Compound; Symmetry; Case; Method; Volume [Å³ per atom]; measured
bct Si; I4/mmm; -; PBEsol; 21.5; Si (Fd-3m): volume = 20.02 Å³/atom (298 K, diffraction)
Mo3SiC4; P-43m; -; PBEsol; 12.0; -
Hf2TaGeO8; Pmm2; at 3 GPa; MACE-MPA-0 (machine-learned potential); 10.8; -
hcp Co; P6₃/mmc; -; MEAM (force field); 11.0; volume = 11.07 Å³/atom (diffraction)